Crystal & Symmetry & System & measured & Method & Remark & Result \\
\hline
ordered Na0.5Li1.5SnO3 & P1 & - & - & DFT (PBEsol) & doubtful: the cell and its end members may not have kept one structure & ΔE_mix vs. C2/c Na2SnO3 and C2/c Li2SnO3 18.18 meV atom⁻¹ \\
RbLiCd3O4 & Cm & - & - & r2SCAN meta-GGA & - & theoretical bandgap energy 1.21 eV \\
Fe3GaAl2 & P4/mmm & - & - & r2SCAN meta-GGA & doubtful: it relaxed to a cell whose proportions differ from the given one's by over 8% & lowest Γ-point phonon frequency excluding acoustic modes (imaginary reported as negative) 100.8 cm-1 \\
WRu2Cu & P4/mmm & - & - & HSE06 hybrid DFT & - & DOS near EF (about ±0.2 eV) 0.909 states/eV per atom; ⟨vF⟩ 4.618 10⁵ m/s \\
CoAl7 & P2/m & - & - & MACE-MPA-0 (machine-learned potential) & - & modulus of rigidity (Hill average) 32.72 GPa; VRH-averaged elastic modulus E 87.90 GPa; Poisson's ratio from the Hill-averaged bulk and shear moduli 0.343; polycrystalline longitudinal sound velocity 6.339 km/s; S-wave velocity of the polycrystalline material 3.098 km/s; elastic-constant Debye temperature TD 419.3 K \\
CaIn2Cl4 & C2/m & - & - & DD-RSH-CAM & - & theoretical direct band gap 4.818 eV \\
BaSrSeSO8 & P3m1 & +1% biaxial strain parallel to (10-10), zero out-of-plane strain & - & r2SCAN meta-GGA & without LO-TO splitting & top zone-centre optical mode 1156 cm-1 \\
ordered Cs0.5Li0.5H2N & Pm & - & - & PET-OMAD-S (machine-learned potential) & - & atomic volume 12.7 Å³ per atom \\
Pd7Cd & Fm-3m & [110] axis strained uniaxially by -1.2% & - & MACE-MPA-0 (machine-learned potential) & without LO-TO splitting & top zone-centre optical mode 206 cm-1 \\
SrPb2O2I2 & C2/m & +3% biaxial strain in the (001) plane, other dimensions held & - & HSE06 hybrid DFT & - & theoretical bandgap energy 3.38 eV \\
ScCl3 & R-3 & - & formation enthalpy = -941 kJ/mol, or -2.44 eV/atom (trigonal) & r2SCAN meta-GGA & doubtful: it includes the strain energy of another functional's geometry & ΔHf -2.43 eV atom⁻¹ \\
CaYSeS & R3m & +1.2% shear deformation between [0001] and [1-100] & - & r2SCAN+rVV10 & - & DOS near EF (about ±0.2 eV) 0.343 states/eV per atom; ⟨vF⟩ 6.375 10⁵ m/s; E(ε) − E(0) 0.676 meV atom⁻¹; shear component of the stress tensor 0.787 GPa \\
ordered Ga0.6Al0.4P0.4Sb0.6 & R3m & +4.5% shear deformation between [11-20] and [1-100] & - & DFT (PBEsol) & without LO-TO splitting & top zone-centre optical mode 409 cm-1 \\
Ge3STe2 & Cm & - & - & BEEF-vdW & - & average electron effective mass 0.24 mₑ \\
Nb3B2 & P4/mbm & - & - & AM05 & - & DOS near EF (about ±0.2 eV) 0.283 states/eV per atom \\
ScZn2SbO6 & R3 & - & - & r2SCAN+rVV10 & - & atomic volume 11.0 Å³ per atom \\
K2NiCl4 & P4/mmm & - & - & DFT (PBEsol) & without LO-TO splitting & top zone-centre optical mode 372 cm-1 \\
Sr2TeBr2 & C2/m & - & - & AFQMC & - & cohesion energy 3.947 eV atom⁻¹ \\
Ti5TaIr2 & P-4m2 & - & - & DFT (PBEsol) & without LO-TO splitting & top zone-centre optical mode 331 cm-1 \\
Ir2Co5NiGe4 & Fmm2 & - & - & HSE06 hybrid DFT & doubtful: the cell isn't fully relaxed & atomic volume 13.4 Å³ per atom \\
Ti2NbCoIr2Al6 & Amm2 & - & - & OFR2 & - & ΔHf -0.62 eV atom⁻¹ \\
MoPdZn2 & P4/mmm & - & - & DFT (PBEsol) & - & lowest Γ-point phonon frequency excluding acoustic modes (imaginary reported as negative) 102.7 cm-1; basal-plane ρe-ph at room temperature 14.45 micro-ohm cm; e-ph resistivity at room temperature (I ∥ c) 16.00 micro-ohm cm; e-ph coupling constant 0.492 \\
SrCaZnAs2 & Cmc2_1 & - & - & OFR2 & doubtful: it includes the strain energy of another functional's geometry & ΔHf -1.09 eV atom⁻¹ \\
Ti2MnIn & Cmmm & - & - & BEEF-vdW & - & DOS near EF (about ±0.4 eV) 0.651 states/eV per atom \\
chalcostibite CuSbS2 & - & [100] axis strained uniaxially by +1.5% & - & r2SCAN meta-GGA & - & longest Cu bond length in the first coordination shell 2.311 Å; average strain perpendicular to the loading direction -0.301 % \\
Ca2AuO2I & R-3m & - & - & DFT (PBEsol) & - & atomic volume 20.9 Å³ per atom \\
RhNiZn2 & P4/mmm & - & - & PET-OMat-S (machine-learned potential) & - & C44 105.5 GPa; Poisson's ratio from the Hill-averaged bulk and shear moduli 0.316; polycrystalline longitudinal sound velocity 5.160 km/s; S-wave velocity of the polycrystalline material 2.676 km/s; elastic-constant Debye temperature TD 379.1 K \\
YHOSe & P2_1/m & -4.5% isotropic strain within the (001) plane & - & DFT (PBEsol) & - & E(ε) − E(0) 28.74 meV atom⁻¹; mean in-plane normal stress in the tension-positive convention -6.393 GPa \\
GaP & P6_3/mmc & at 2 GPa & GaP (F-43m) at ambient pressure: volume = 20.24 Å³/atom (diffraction) & r2SCAN+rVV10 & - & atomic volume 16.4 Å³ per atom \\
Mg4AsSe2Cl & I4/mmm & - & - & HSE06 hybrid DFT & - & theoretical bandgap energy 2.15 eV \\
Rh6Cu3SnSi2 & Immm & - & - & HSE06 hybrid DFT & - & atomic volume 13.1 Å³ per atom \\
Cr3Si-type Ti3Pt & - & - & volume = 15.91 Å³/atom (diffraction) & SCAN+rVV10 & - & atomic volume 15.5 Å³ per atom \\